Computed values

MnNiSeTe (No. 156); DFT (LDA); near-Fermi-level density of states (DOS, window half-width ≈ 0.4 eV): 0.587 states/eV per atom; DOS spin polarization near EF: 7.74 %; maximum spin magnetic moment on a single atom: 3.761 Bohr magnetons
Be4CuCd (No. 216); SCAN (remark: doubtful: it includes the strain energy of another functional's geometry); ΔHf: 0.00 eV/atom
Ca2TeSe (No. 123), 1:1 superlattice; DFT-PBEsol; reciprocal of the direction-averaged inverse hole effective mass: 0.328 mₑ
WTe2, ultrathin sheet, 2L, θ = 180°, Te-over-hollow registry; DFT-HSE06 (remark: doubtful: the step to a band edge, which was taken from another method's bands, may not hold here); theoretical minimum direct band gap: 1.603 eV
Mo2W2S4Se3Te (Pm), 1 + 1 superlattice; rev-vdW-DF2 (remark: doubtful); CBM effective mass: 0.68 mₑ
BiAsSe2Te, ultrathin sheet, parallel-stacked bilayer, Te on top of Se; PBE+D3(BJ); theoretical band gap: 0.43 eV
TaNbN2 (No. 187); DFT (LDA); near-Fermi-level density of states (DOS, window half-width ≈ 0.4 eV): 0.100 states/eV per atom
CdMgZn2Se2S2 (P3m1), 4 + 4 superlattice; DFT-PBEsol; CBM effective mass: 0.13 mₑ
BiSbSe3, ultrathin sheet, bilayer, 180° twist, Se on top of Sb; DFT-HSE06; theoretical band gap: 0.85 eV
Pt2NiPdSi2 (No. 115), 1:1 superlattice; MACE-MPA-0 (machine-learned potential); ΔHf: -0.64 eV/atom
CoPt (No. 129), 4:4 superlattice; EAM (force field) (remark: doubtful: it relaxed to a cell whose proportions differ from the given one's by over 8%); volume: 12.9 Å³/atom [measured: CoPt (P4/mmm): volume = 13.34 Å³/atom (diffraction)]
tetragonal PbTiO3 (P4mm); DFT-PBE; mass per unit volume: 7.149 g/cm^3; mean nearest-neighbour (NN) spacing: 1.990 Å; lattice parameter a: 3.840 Å; lattice constant c: 4.773 Å; mean bond length at the Pb site for 12-fold coordination: 2.929 Å [measured: density = 7.999 g/cm³ (tetragonal, single crystal), a = 3.904, c = 4.157 Å (295 K, experimental ambient value quoted from Joseph et al.)]